DFT results

platinum phosphide Pt3P2 in Cmcm, #63, spin-restricted | r²SCAN | volume 17 Å3/atom
magnesium zinc beryllium telluride MgZn2Be2Te5 in P2_1, #4 | r2SCAN+rVV10 | volume 27 Å3/atom
La21Fe8C12Sb7 in Fm-3m, #225 | r²SCAN | volume 23 Å3/atom [experimental value: volume 23.02 Å³/atom (293 K, diffraction)]
platinum gold oxide PtAu2O5 in Cmmm, #65 | r²SCAN | volume 14 Å3/atom
GaGe3N5 in Pnma, #62 | r²SCAN | volume 12 Å3/atom
ZnGaPO in P2_1, #4 | r2SCAN+rVV10 | volume 16 Å3/atom
intermetallic Mn2CoZn in Fm-3m, #225 | r²SCAN | volume 13 Å3/atom
CaB2H8 in Pmna, #53 | r²SCAN | volume 8 Å3/atom
zirconium ruthenium oxide ZrRuO4 in I4_1md, #109 | HSE | volume 12 Å3/atom
VSb3S6 in P2_1/m, #11 | r2SCAN+rVV10 | volume 23 Å3/atom
Tm5ZrMnCo9Si2 in P3m1, #156 | r²SCAN | volume 15 Å3/atom
GeSi2N4 in P2_1/m, #11 | r2SCAN+rVV10 | volume 11 Å3/atom